DFT results

MACE-MPA-0 (machine-learned potential) gives Eu2OTe (R-3m) an E_form of -2.07 eV/atom. revPBE predicts that cubic barium titanium oxide (Pm-3m) (+2% strain along the [001] axis, no transverse cell relaxation) has a m_e* of 0.59 m0. Experiment gives BaTiO3 (P4mm) an electron mass of 6.5 m_e (n-type). PET-OMAD-S (machine-learned potential) predicts that gallium(III) phosphide (R-3m) (+1% (11-20) biaxial strain) has a cell volume per atom of 20.4 Å³ per atom. Experimentally, unstrained GaP (F-43m) has a volume of 20.24 Å³/atom (diffraction). MACE-MPA-0+D3(BJ) (machine-learned potential) predicts that Ba2MnMoO6 (Fm-3m) (+3% (001) biaxial strain) has a strain energy per atom of 12.82 meV per atom and an average in-plane stress (σ_xx + σ_yy)/2 (tensile > 0) of 4.765 GPa. PET-OMAD-S+D3(BJ) (machine-learned potential) gives Li2TiMoO6 (R3) (-3% (11-20) biaxial strain) a cell volume per atom of 9.3 Å³ per atom. PBE predicts that TaTiCSi (R3m) has a min. optical phonon freq. at Γ (imag. as negative) of 143.3 cm-1. PBE gives cubic perovskite caesium niobate an E_form of -2.26 eV/atom. PBEsol predicts that RuFeS4 (P2/m) (remark: doubtful) has a static ε_r of 24.3.